DFT results

* MoS3 (space group Pnma): HSE calculated smallest direct gap 1.629 eV
* Mg2Sb2O7 (space group C2/m, monoclinic): B3LYP calculated smallest direct gap 4.331 eV
* ZnNbVO6 (space group Cm, monoclinic), -2% uniaxial strain along [100]: M08-HX calculated smallest direct gap 7.433 eV
* InSiO3 (space group P-31m, trigonal): GGA-PBEsol calculated smallest direct gap 2.000 eV
* ScAg2InS4 (space group P2/m, monoclinic): LDA calculated smallest direct gap 1.179 eV
* PdSnTeSe3 (space group P21, monoclinic), +2% uniaxial strain along [010]: HSE calculated smallest direct gap 0.886 eV
* tetragonal tungsten bronze K2LaNb5O15 (space group P4/mbm, tetragonal), -2.4% biaxial strain in the (001) plane: DD-PBE0 calculated smallest direct gap 3.819 eV
* SrCuTeF (space group P4/nmm, tetragonal): evGW@r²SCAN calculated smallest direct gap 2.645 eV
* PbMg2Se3 (space group P21/m, monoclinic): HSE calculated smallest direct gap 2.206 eV
* SrPbZn2O2S2 (space group P3m1, trigonal), +1.2% uniaxial strain along [11-20]: HSE calculated smallest direct gap 3.365 eV, median energy of the optical transitions 7.009 eV
* NaZrPO5 (space group C2/c, monoclinic), +3.6% biaxial strain in the (001) plane, other dimensions held: HSE calculated smallest direct gap 5.829 eV, median energy of the optical transitions 11.53 eV
* Sr2MgTe3 (space group P-3m1, trigonal): r²SCAN calculated smallest direct gap 2.714 eV
* ordered Cd0.6Zn0.4Se0.6Te0.4 (space group Cm, monoclinic): evGW0@r²SCAN calculated smallest direct gap 1.578 eV
* ordered GaTe0.5Se0.5 (space group Ima2, orthorhombic), +1.5% biaxial strain in the (001) plane: GW (G₀W₀@HSE06) calculated smallest direct gap 0.722 eV [experiment: GaTe0.5Se0.5 (alloy, monoclinic, C2/m): band gap 1.8 eV (nanostructure, photoluminescence)]
* Rb3RhH6 (space group Fm-3m, cubic), at 6 GPa: GGA-PBEsol calculated smallest direct gap 3.459 eV
* ordered LiGaSe1.5Te0.5 (space group C2, monoclinic): r²SCAN calculated smallest direct gap 2.500 eV